DFT results

Ba$_{4}$Ru$_{3}$O$_{10}$ (Cmce) by HSE06 hybrid DFT → density of states within about 0.4 eV of the Fermi energy 0.031 states/eV per atom, spin polarization around the Fermi energy -98.33 %, largest atomic spin magnetic moment 1.239 μB [observed: ordered moment = 1 μB (for Ru, neutron powder diffraction)]
Ti5Al2C3 (R-3m), Sb substituting for Ti (site 3 of 3), 1 in 20 by r2SCAN meta-GGA → density of states within about 0.4 eV of the Fermi energy 0.351 states/eV per atom
TiTaMo2 (P4/mmm), neutral Ta vacancy, 32-atom cell by HSE06 hybrid DFT → density of states within about 0.4 eV of the Fermi energy 0.791 states/eV per atom
Mg$_{3}$Pd$_{12}$Ag (P4/mmm), neutral vacancy on the Pd sublattice (V$_{Pd}$) (site 2 of 5), 32-atom supercell by OFR2 → density of states within about 0.4 eV of the Fermi energy 0.849 states/eV per atom
AlBaPdSi2 (I-4m2) by WC → density of states within about 0.4 eV of the Fermi energy 0.284 states/eV per atom
Hf4Zr4C7N (Cm) by DFT (PBEsol) → density of states within about 0.4 eV of the Fermi energy 0.175 states/eV per atom
ZrMo$_{2}$Ga$_{4}$ (I4/mmm) by DFT (PBEsol) → density of states within about 0.4 eV of the Fermi energy 0.526 states/eV per atom, modulus of rigidity (Hill average) 77.80 GPa, Young's modulus (Voigt–Reuss–Hill average) 201.7 GPa, C$_{11}$ 279.9 GPa, C$_{12}$ 134.3 GPa, C$_{13}$ 84.32 GPa
HfN (P6$_{3}$/mmc) by rev-vdW-DF2 → density of states within about 0.4 eV of the Fermi energy 0.145 states/eV per atom
MnFe14Co (Cmmm) by DFT (PBEsol) → density of states within about 0.4 eV of the Fermi energy 0.987 states/eV per atom, spin polarization around the Fermi energy 32.73 %, largest atomic spin magnetic moment 2.284 μB
AgIn$_{6}$Au$_{5}$Sn$_{3}$ (P1) by r2SCAN meta-GGA → density of states within about 0.4 eV of the Fermi energy 0.323 states/eV per atom
Au$_{15}$AgIn$_{4}$ (P4/mmm), In-site Al (Al$_{In}$) (site 2 of 2), 1/8 substitution by r2SCAN meta-GGA → density of states within about 0.4 eV of the Fermi energy 0.309 states/eV per atom
Pd$_{2}$Ni$_{3}$ (Pm) by HSE06 hybrid DFT → density of states within about 0.4 eV of the Fermi energy 0.324 states/eV per atom, spin polarization around the Fermi energy -33.09 %, largest atomic spin magnetic moment 1.296 μB
ordered Zr$_{0.5}$Ti$_{0.5}$Sb (P2$_{1}$), neutral Zr on the Sb site (Zr$_{Sb}$) (next to 6 Sb, 3 Ti and 4 Zr), 32-atom supercell by HSE06 hybrid DFT → density of states within about 0.4 eV of the Fermi energy 0.469 states/eV per atom
Pt$_{2}$CuAl$_{2}$ (P4/mbm), Pt-site Fe (Fe$_{Pt}$), 1/12 substitution by r2SCAN meta-GGA → density of states within about 0.4 eV of the Fermi energy 0.258 states/eV per atom
Nb$_{2}$W$_{2}$S$_{7}$Se (P3m1) by r2SCAN+rVV10 → density of states within about 0.4 eV of the Fermi energy 0.357 states/eV per atom
CoPt$_{6}$Sn (P4/mmm), neutral vacancy on the Sn sublattice (V$_{Sn}$), 32-atom supercell by DFT (PBEsol) → density of states within about 0.4 eV of the Fermi energy 1.063 states/eV per atom, total magnetization of the cell 0.000 μB, largest atomic spin magnetic moment 2.220 μB
Pd$_{10}$CdGaAs$_{2}$ (Pmmm), Pd-site Ag (Ag$_{Pd}$) (next to 2 As), Ag doping level: 10% by LAK (remark: doubtful: the average over energy may be far from the value at the Fermi level itself, and can even change the other way) → density of states within about 0.4 eV of the Fermi energy 0.215 states/eV per atom
Sc5Si3 (P63/mcm), As substituting for Sc (8-fold site), 1 in 20 by HSE06 hybrid DFT → density of states within about 0.4 eV of the Fermi energy 0.442 states/eV per atom
HfTi$_{3}$C$_{2}$Si$_{2}$ (Pm), neutral vacancy on the Si sublattice (V$_{Si}$) (10-fold site), 32-atom supercell by r2SCAN+SOC → density of states within about 0.4 eV of the Fermi energy 0.430 states/eV per atom
L12 TaIr3 (Pm-3m), Mn substituting for Ir, 1 in 24 by DFT (PBEsol) → density of states within about 0.4 eV of the Fermi energy 0.438 states/eV per atom, spin polarization around the Fermi energy -4.59 %, largest atomic spin magnetic moment 1.788 μB
Cr$_{6}$GaGe (Pm$\bar{3}$) by r2SCAN meta-GGA → density of states within about 0.4 eV of the Fermi energy 0.693 states/eV per atom
HfZrTaSe6 (Cm) by HSE06+D3(BJ) → density of states within about 0.4 eV of the Fermi energy 0.255 states/eV per atom
Sc$_{3}$SbSe$_{2}$ (C2/c) by r2SCAN meta-GGA → density of states within about 0.4 eV of the Fermi energy 0.554 states/eV per atom
NbMoS$_{2}$Se$_{2}$ (Pm), neutral vacancy on the S sublattice (V$_{S}$) (site 3 of 4), 24-atom supercell by BEEF-vdW → density of states within about 0.4 eV of the Fermi energy 0.532 states/eV per atom
BaEu$_{3}$Ti$_{4}$O$_{10}$ (I4/mmm) by HSEsol → density of states within about 0.4 eV of the Fermi energy 0.204 states/eV per atom, spin polarization around the Fermi energy 29.92 %, largest atomic spin magnetic moment 6.880 μB
MnCoGa$_{2}$ (P4/mmm), neutral vacancy on the Mn sublattice (V$_{Mn}$), 32-atom supercell by r2SCAN meta-GGA (remark: doubtful) → density of states within about 0.4 eV of the Fermi energy 0.520 states/eV per atom, spin polarization around the Fermi energy -14.77 %, total magnetization of the cell 17.9 μB, largest atomic spin magnetic moment 3.544 μB
NbVFe2 (P4/mmm), Ti substituting for V, 1 in 8 by DFT (PBEsol) (remark: doubtful: it relaxed to a cell whose proportions differ from the given one's by over 8%) → density of states within about 0.4 eV of the Fermi energy 0.951 states/eV per atom, spin polarization around the Fermi energy -5.10 %, total magnetization of the cell 4.131 μB, largest atomic spin magnetic moment 0.309 μB
La$_{6}$AsP$_{2}$Te$_{3}$ (P$\bar{1}$) by AM05 → density of states within about 0.4 eV of the Fermi energy 0.418 states/eV per atom
V$_{8}$Ga$_{2}$C$_{3}$N$_{3}$ (P$\bar{3}$m1) by DFT (PBEsol) → density of states within about 0.4 eV of the Fermi energy 0.601 states/eV per atom, modulus of rigidity (Hill average) 150.3 GPa, Young's modulus (Voigt–Reuss–Hill average) 372.8 GPa, C$_{11}$ 441.6 GPa, C$_{12}$ 141.2 GPa, C$_{13}$ 147.3 GPa
Y$_{2}$Zn$_{8}$InGa (Immm) by rMS-RPBEl → density of states within about 0.4 eV of the Fermi energy 0.337 states/eV per atom
Gd$_{2}$Au$_{2}$Sn (P4/mbm), Sn-site Bi (Bi$_{Sn}$), 1/6 substitution by r2SCAN meta-GGA → density of states within about 0.4 eV of the Fermi energy 0.475 states/eV per atom, spin polarization around the Fermi energy -2.57 %, total magnetization of the cell 86.94 μB, largest atomic spin magnetic moment 7.120 μB
HfW$_{2}$RuO$_{8}$ (Cmm2) by r2SCAN+rVV10 → density of states within about 0.4 eV of the Fermi energy 0.324 states/eV per atom